DFT results

At the r2SCAN level, tetragonal TlCs₃F₆ (space group I4/mmm) shows a formation energy of -2.58 eV/atom.

At the the learned potential PET-MAD, at its own relaxed structure and not DFT's level, Rh3TiSe6 (space group P-31c) shows a volume in a learned potential, at its own relaxed structure of 19.88 Å³ per atom, a formation energy in a learned potential, at its own relaxed structures of -0.745 eV per atom and an energy above rivals in a learned potential, at its own relaxed structures of -6 meV per atom.

According to HSE06, orthorhombic VAl₂O₄ (space group Imma) has a volume of 9.5 Å³/atom.

According to r²SCAN+rVV10, orthorhombic diboron trioxide (space group Cmcm) has a density of 2.44 g/cm³ and a cohesive energy of 6.77 eV/atom. As measured, B2O3 (amorphous) has a density of 1.83 g/cm³ (vitreous, approximate). As measured, B2O3 (phase not stated) has a cohesive energy of 6.467 eV per atom (heats of formation).

According to rev-vdW-DF2, tetragonal Tl₂TeBr₆ (space group I4/m) has a volume of 32.9 Å³/atom. When Tl2TeBr6 (P4/mnc) is measured, the volume is 33.10 Å³/atom (diffraction).

According to PBEsol, La2ThC2 (space group P-3m1) has a resistivity at 300 K of 44.1 μΩ cm.

At the r2SCAN level, monoclinic Rb₄MoO₆ (space group C2) shows a volume of 22.6 Å³/atom.

According to an independent-particle absorption spectrum (r²SCAN+D4, shifted to HSE06's gap), monoclinic ThTeI₂ (space group C2/m) (gap: HSE06, wavelength: 589, thickness: 500) has a calculated height of the onset of absorption above the band gap of 0.68 eV, a spread of the onset of absorption between polarisations of 0.27 eV, an absorption coefficient at 589 nm of 0.31 per μm, a limiting solar efficiency of a film 500 nm thick of 13.0 %, a refractive index at 589 nm of 3.03 and a birefringence at 589 nm of 0.541.

At the PBE level, tetragonal LaOSe (space group I4/mmm) shows a density of 5.73 g/cm³ and a cohesive energy of 5.89 eV/atom.

According to HSE06, AgY2CuTe4 (space group P3m1) has a calculated band gap of 1.38 eV.

According to r2SCAN, Ba5PdTl2 (space group Fmmm) has a volume of 42.1 Å³/atom.

According to r2SCAN, cubic SnZnLi₂ (space group Fm3̄m) has a formation energy of -0.26 eV/atom.

At the r²SCAN+rVV10 level, CaBe2P2 (space group P-3m1) shows a volume of 15.9 Å³/atom.

At the PBE level, trigonal Al₂MgCS₂ (space group P3̄m1) shows a formation energy of -0.55 eV/atom.

According to r²SCAN+U, K2Co3V2O8(OH)2 (space group C2/m) has a magnetic moment of 0.00 μB/atom.

At the mBJ level, trigonal Bi₄Ac₅KS₂ (space group P3̄m1) shows a calculated excess of the least direct gap over the band gap in mBJ of 0.41 eV.

At the r2SCAN level, rhombohedral TiNiN₂ (space group R3̄m) shows a largest atomic moment of 1.45 μB, a magnetisation of 0.00 T and a lead of parallel spins over the best other order of -38 meV per magnetic atom.

According to DD-r²SCANH, monoclinic Li₂SiP₂ (space group Cc) has an excess of the least direct gap over the band gap by DD-r2SCANH of 0.00 eV.

According to r2SCAN, orthorhombic Mn₂YSrO₆ (space group Pmc2₁) has a magnetic moment of 0.70 μB/atom.

At the RPBE against the same mixture level, rhombohedral V₂B₂C (space group R3̄m) (compare: mixture) shows an energy in RPBE above the mixture of its competing phases of 112 meV per atom.

At the r2SCAN level, hexagonal Ga₂ZnBa₂Si (space group P6̄m2) shows a volume of 27.8 Å³/atom.

According to HSE06, rhombohedral RhTe₆Cl₃ (space group R3̄c) has a calculated least direct gap of 2.11 eV.

According to r2SCAN, Fe4O5 (space group Cmcm) (remark: the magnetic order is undecided) has a magnetic moment of 0.49 μB/atom.

At the r2SCAN level, CaCu (space group P21/m) shows a formation energy of -0.11 eV/atom.

At the r²SCAN+U fit to orders level, FeScF6 (space group R-3) (transition: Néel) shows a Curie-Weiss temperature by the fit to orders of -9 K, a magnon bandwidth by the fit to orders of 1 meV and a magnon speed by the fit to orders of 0.6 km/s.

According to r²SCAN+rVV10, monoclinic Sn₂Ti₅S₁₂ (space group P2/m) has a formation energy of -1.27 eV/atom.

At the PBE level, B6P (space group R-3m) shows a density of 2.59 g/cm³, an energy above competing phases of -174 meV/atom and a cohesive energy of 6.15 eV/atom. In the lab, B6P (R-3m) shows a density of 2.6 g/cm³ (crystal or theoretical maximum density).

According to r2SCAN, tetragonal RhCoSrSi₂ (space group I4̄m2) has a density of 5.87 g/cm³, a cohesive energy of 4.96 eV/atom and a states at Fermi level of 0.30 per eV per atom.

According to r2SCAN, monoclinic PdNa₂Te₂ (space group C2/m) has a calculated band gap of 0.25 eV.

At the HSE06 level, KInP2S7 (space group C2) shows a calculated least direct gap of 3.20 eV.

At the r²SCAN+U level, monoclinic NiBaKO₃ (space group P2₁/m) shows a magnetic moment of 0.00 μB/atom.

According to r²SCAN+U, Mg2Mn2Ta2O9 (space group P-3c1) has a volume of 11.3 Å³/atom.